1. Pd₃Co₁₁ in P3m1: MACE-MPA-0 (machine-learned potential) (remark: without LO-TO splitting) highest optical phonon frequency at Γ 259 cm⁻¹
2. cubic TiSrO₃, under uniaxial strain of -1% in the [110] direction: GGA-PBEsol (remark: without LO-TO splitting) highest optical phonon frequency at Γ 548 cm⁻¹ [experiment: unstrained TiSrO3 (cubic perovskite, Pm-3m): highest zone-centre phonon 546 cm⁻¹ (earlier experimental reports)]
3. Al₂Zn₃O₆ in R3m: SevenNet-l3i5 (machine-learned potential) (remark: without LO-TO splitting) highest optical phonon frequency at Γ 681 cm⁻¹
4. HfZr in R-3m: GGA-PBE (remark: without LO-TO splitting) highest optical phonon frequency at Γ 116 cm⁻¹
5. ReSSe, two-dimensional structure: PET-OMat-S (machine-learned potential) (remark: without LO-TO splitting) highest optical phonon frequency at Γ 368 cm⁻¹
6. ordered KAgSe₀.₅Te₀.₅ in P4mm: PET-OMat-S+D3(BJ) (machine-learned potential) (remark: without LO-TO splitting) highest optical phonon frequency at Γ 148 cm⁻¹
7. NiCu4 in R-3m: MEAM (force field) (remark: without LO-TO splitting) highest optical phonon frequency at Γ 250 cm⁻¹
8. ordered Ca₃P₀.₅As₁.₅ in R-3m: LDA (remark: without LO-TO splitting) highest optical phonon frequency at Γ 274 cm⁻¹
9. Ni₄PtFe₃ in R-3m: EAM (force field) (remark: without LO-TO splitting) highest optical phonon frequency at Γ 302 cm⁻¹
10. InTlS₂-III in P6₃/mmc: MACE-MPA-0 (machine-learned potential) (remark: without LO-TO splitting) highest optical phonon frequency at Γ 285 cm⁻¹
11. NiPtGeSi in Pm: PET-OMat-S (machine-learned potential) (remark: without LO-TO splitting) highest optical phonon frequency at Γ 364 cm⁻¹
12. Sn₂Rh₃Mn₃ in P4mm: PET-OMat-S (machine-learned potential) (remark: without LO-TO splitting) highest optical phonon frequency at Γ 229 cm⁻¹
13. ordered Mg₀.₅Zn₀.₅SnO₃ in R3: SevenNet-l3i5 (machine-learned potential) (remark: without LO-TO splitting) highest optical phonon frequency at Γ 597 cm⁻¹
14. ordered AlP₀.₅As₀.₂₅Sb₀.₂₅ in Cm: GFN1-xTB (tight binding) (remark: without LO-TO splitting) highest optical phonon frequency at Γ 421 cm⁻¹
15. Fe₂CrHf in P4/mmm, under uniaxial strain of -2.4% in the [001] direction: GGA-PBEsol (remark: without LO-TO splitting) highest optical phonon frequency at Γ 286 cm⁻¹
16. rutile TiO₂ in P4₂/mnm, +1% (001) biaxial strain: LDA (remark: without LO-TO splitting) highest optical phonon frequency at Γ 806 cm⁻¹ [experiment: unstrained TiO2 (rutile, P42/mnm): highest zone-centre phonon 826 cm⁻¹ (Raman-active B2g mode)]